First-principles data

In experiments on RhBi (P63/mmc), the volume is 20.55 Å³/atom (diffraction). Calculations on NiAs-type RhBi (P6_3/mmc) with DFT-r2SCAN yield a mean atomic volume of 21 Å^3/atom.
With DFT-r2SCAN, we obtain for CuZn2AlSe4 (I-42m) a temperature derivative of the energy gap near 300 K at constant lattice parameters, from r2SCAN lattice dynamics of -0.241 meV/K.
Calculations on Cs2Te5 (Cmcm) with DFT-HSE06 yield a calculated minimum direct band gap of 0.91 eV.
With DFT-HSE06, we obtain for LiCa4B3N6 (Im-3m) a calculated band-gap energy of 3.4 eV.
With DFT-HSE06, we obtain for CsCd4As3 (P4/mmm) a calculated band-gap energy of 0.8 eV.
With r2SCAN+U+rVV10, we obtain for CrO(PO4) (P4/n) a bulk modulus of 55 GPa.
Calculations on InRuO4 (P2/c) with DFT-r2SCAN yield a theoretical density of 6.65 g/cm³, an E_hull (compound itself excluded from the hull) of -2 meV per atom and a cohesion energy of 4.72 eV atom⁻¹.
With the RPA on the volume (on r2SCAN's orbitals), we obtain for Li2MnTeO6 (R3) a V_RPA of 9.38 Å^3/atom.
With r2SCAN+rVV10, we obtain for ordered ZnTe0.875S0.125 (F-43m) a net spin moment of 0.0 μB per atom.
Calculations on SrCrN2 (P2_1/c) with PBE0 yield a calculated minimum direct band gap of 2.21 eV, a calculated band gap in the presence of spin-orbit coupling of 2.11 eV, a theoretical density of 4.67 g/cm³ and an E_hull (compound itself excluded from the hull) of 115 meV per atom.
With DFT-r2SCAN, we obtain for CrNi4 (I4/m) a net spin moment of 0.0 μB per atom.
When Bi2Te3 (R-3m) is measured, the density is 7.7 g/cm³ (300 K). With vdW-DF-cx, we obtain for rhombohedral bismuth telluride (R-3m) a theoretical density of 7.84 g/cm³ and an E_hull (compound itself excluded from the hull) of -54 meV per atom.